Calculated properties

| Formula | Space group | Functional | Remark | Result | expt. |
|---|---|---|---|---|---|
| Li<sub>2</sub>Sn<sub>2</sub>S<sub>3</sub> | C2/m, no. 12 | HSE06 | - | calculated smallest direct band-gap energy E<sub>g</sub>,dir 1.58 eV | - |
| GaAlTe<sub>3</sub> | Cc, no. 9 | HSE06 | - | calculated smallest direct band-gap energy E<sub>g</sub>,dir 1.83 eV; calculated band gap with SOC 1.24 eV; crystallographic density D<sub>x</sub> 4.94 g cm⁻³; formation energy ΔE<sub>cp</sub> relative to the most competing phases 11 meV/atom | - |
| MgNiO<sub>2</sub> | P4/mmm, no. 123 | HSE06 | - | calculated smallest direct band-gap energy E<sub>g</sub>,dir 5.04 eV; crystallographic density D<sub>x</sub> 5.22 g cm⁻³; formation energy ΔE<sub>cp</sub> relative to the most competing phases -4 meV/atom | - |
| BiCuS<sub>2</sub> | Pnma, no. 62 | HSE06 | - | calculated smallest direct band-gap energy E<sub>g</sub>,dir 1.48 eV; calculated band gap with SOC 1.08 eV | band gap 1.65 eV, band gap 1.65 eV (approximate value) |
| Ag<sub>4</sub>HgGe<sub>2</sub>S<sub>7</sub> | Cc, no. 9 | HSE06 | - | calculated smallest direct band-gap energy E<sub>g</sub>,dir 1.68 eV | - |
| zincblende beryllium polonide | F-43m, no. 216 | HSE06 | - | calculated smallest direct band-gap energy E<sub>g</sub>,dir 2.44 eV; calculated band gap with SOC 1.41 eV | - |
| Sr<sub>3</sub>MoN<sub>4</sub> | Pbca, no. 61 | HSE06 | - | calculated smallest direct band-gap energy E<sub>g</sub>,dir 3.26 eV | - |
| ZnAlPS | R3m, no. 160 | HSE06 | - | calculated smallest direct band-gap energy E<sub>g</sub>,dir 3.14 eV | - |
| KNdTe4 | P4/nbm | HSE06 | 4f levels left out | calculated smallest direct band-gap energy E<sub>g</sub>,dir 1.57 eV; calculated band gap with SOC 0.74 eV | - |
| Ag2AlBS4 | I-4 | HSE06 | - | calculated smallest direct band-gap energy E<sub>g</sub>,dir 3.40 eV; calculated band gap with SOC 3.20 eV; crystallographic density D<sub>x</sub> 4.24 g cm⁻³; formation energy ΔE<sub>cp</sub> relative to the most competing phases 35 meV/atom | - |
| Ac<sub>6</sub>IrO<sub>12</sub> | R-3, no. 148 | r2SCAN | - | calculated smallest direct band-gap energy E<sub>g</sub>,dir 1.22 eV | - |
| calcite-type indium borate | - | HSE06 | - | calculated smallest direct band-gap energy E<sub>g</sub>,dir 5.21 eV; calculated band gap with SOC 4.71 eV; crystallographic density D<sub>x</sub> 5.50 g cm⁻³; formation energy ΔE<sub>cp</sub> relative to the most competing phases -81 meV/atom | band gap 5.3 eV (calcite type, powder) |
| BaCaO2 | Pnma | HSE06 | - | calculated smallest direct band-gap energy E<sub>g</sub>,dir 4.27 eV | - |
| Ba<sub>4</sub>Nb<sub>2</sub>O<sub>9</sub> | P6<sub>3</sub>/m, no. 176 | HSE06 | - | calculated smallest direct band-gap energy E<sub>g</sub>,dir 5.16 eV | - |
| Ba<sub>2</sub>HfTiO<sub>6</sub> | Fm-3m, no. 225 | HSE06 | - | calculated smallest direct band-gap energy E<sub>g</sub>,dir 4.03 eV; calculated band gap with SOC 4.00 eV; crystallographic density D<sub>x</sub> 7.34 g cm⁻³; formation energy ΔE<sub>cp</sub> relative to the most competing phases 5 meV/atom | BaHf0.5Ti0.5O3 (alloy, amorphous): optical gap 4.6 eV (film, spectroscopic ellipsometry) |
| Sn<sub>2</sub>MoO<sub>6</sub> | P4<sub>2</sub>/mnm, no. 136 | HSE06 | - | calculated smallest direct band-gap energy E<sub>g</sub>,dir 1.91 eV; calculated band gap with SOC 1.91 eV | - |
| RbBa<sub>2</sub>Ta<sub>3</sub>O<sub>10</sub> | P4/mmm, no. 123 | HSE06 | - | calculated smallest direct band-gap energy E<sub>g</sub>,dir 3.78 eV | - |
| AgMg<sub>2</sub>InS<sub>4</sub> | Cm, no. 8 | HSE06 | - | calculated smallest direct band-gap energy E<sub>g</sub>,dir 1.75 eV; calculated band gap with SOC 1.73 eV | - |
| wolframite-type zinc molybdate | - | HSE06 | - | calculated smallest direct band-gap energy E<sub>g</sub>,dir 3.55 eV; calculated band gap with SOC 3.54 eV | band gap 3.22 eV (wolframite), band gap 3.17 eV (powder, diffuse reflectance) |
| Sr<sub>4</sub>SiN<sub>4</sub> | P-1, no. 2 | HSE06 | - | calculated smallest direct band-gap energy E<sub>g</sub>,dir 2.13 eV; calculated band gap with SOC 2.02 eV | - |
| Ba<sub>4</sub>Ga<sub>2</sub>O<sub>7</sub> | P2<sub>1</sub>/c, no. 14 | HSE06 | - | calculated smallest direct band-gap energy E<sub>g</sub>,dir 5.07 eV | - |
| Tm<sub>2</sub>GeO<sub>5</sub> | Pnma, no. 62 | HSE06 | 4f levels left out | calculated smallest direct band-gap energy E<sub>g</sub>,dir 5.74 eV | - |
| BaGeSi | P2<sub>1</sub>3, no. 198 | HSE06 | - | calculated smallest direct band-gap energy E<sub>g</sub>,dir 0.45 eV | - |
| BiScTe<sub>3</sub> | R3m, no. 160 | HSE06 | - | calculated smallest direct band-gap energy E<sub>g</sub>,dir 1.45 eV | - |